DFT results

DFT-LDA run on rock-salt CaSe (space group Fm-3m) finished: volume = 24.3 Å³/atom
r2SCAN+D3 run on EuAuSb (space group P6₃/mmc) finished: volume = 26.2 Å³/atom; vs expt.: volume 26.70 Å³/atom (diffraction)